DFT results

r²SCAN run on UIr2Ge2 in I4/mmm (remark: not the ground state) finished: calculated bandgap energy = 0.0 eV
GGA-PBEsol run on NiAs-type PtBi finished: Debye temperature derived from elastic moduli = 180.3 K [measured: Debye temperature = 157.6 K (single crystal, calorimetric, T^3 term of the low-temperature heat capacity in 0.1 T)]
GGA-PBEsol run on CsGeTaS5 in P-1, (001) biaxial strain, ε = +3.6% finished: calculated direct gap E_g,dir = 1.136 eV
HSE run on HfTaV2O6 in R3, at 5 GPa finished: calculated bandgap energy = 0.0 eV